Simulation summary

Zr2Lu2O7 in C2/m; an estimate of Ce³⁺'s light (r²SCAN+U ΔSCF and a learned potential's force constants, scaled to measurement); estimated Ce³⁺ 5d→4f emission energy 3.10 eV
LaMoO4 in P21/c, (110) surface; r²SCAN (remark: perhaps lowered by a distortion); surface energy per unit area 0.73 J/m^2
CdRb4P2 in R-3m; r²SCAN+rVV10; calculated electronic band gap 0.93 eV
GaCu2S3 in Cc; r²SCAN+rVV10; theoretical density 4.51 g cm⁻³; energy relative to competing phases -4 meV atom⁻¹; atomization energy per atom 4.00 eV per atom; Fermi-level density of states 0.48 per eV per atom